According to DFT-LDA, Mn₃Co₄Si (space group I4/mmm) has a volume per atom of 10.6 Å³/atom.
According to OFR2, InAl₃P₄ (space group Amm2) (biaxially strained by +1% in the (100) plane) has a volume per atom of 21.8 Å³/atom.
According to PET-OMat-S (machine-learned potential), Fe₆C₃N₂ (space group R3̄m) (at 2 GPa) has a volume per atom of 9.3 Å³/atom.
At the MACE-MPA-0 (machine-learned potential) level, YTiGe (space group P4/nmm) shows a volume per atom of 20.9 Å³/atom. In experiments on YTiGe (P4/nmm), the volume is 20.85 Å³/atom (diffraction).
According to r2SCAN+D3(BJ), 1T-HfSe₂ (uniaxially strained by +1.5% along [0001]) has a volume per atom of 25.4 Å³/atom.
According to rVV10, SnSSe (space group Ima2) has a volume per atom of 31.1 Å³/atom.
At the r2SCAN+rVV10 level, MnRe2O8 (space group P-3m1) (+1% biaxial strain in the (0001) plane) (remark: not the ground state) shows a volume per atom of 15.6 Å³/atom.
According to MACE-MPA-0 (machine-learned potential), V₃MoC₄ (space group P4/mmm) has a volume per atom of 9.4 Å³/atom.
According to DFT (PBEsol), AgCo4Ni3 (space group P3m1) (-1.5% biaxial strain in the (0001) plane) has a volume per atom of 11.0 Å³/atom.
At the HSE06 hybrid DFT level, Al₇As₄Sb₃ (space group R3) (uniaxially strained by +1.6% along [0001]) shows a volume per atom of 25.7 Å³/atom.
At the MACE-MPA-0 (machine-learned potential) level, BaYAgSe3 (space group Cmcm) (+2% biaxial strain in the (001) plane) shows a volume per atom of 28.4 Å³/atom. Experiment gives unstrained BaYAgSe3 (Cmcm) a volume of 26.36 Å³/atom (diffraction).
At the DFT (PBEsol) level, Ta₃MoC₄ (space group R3̄m) shows a volume per atom of 10.7 Å³/atom.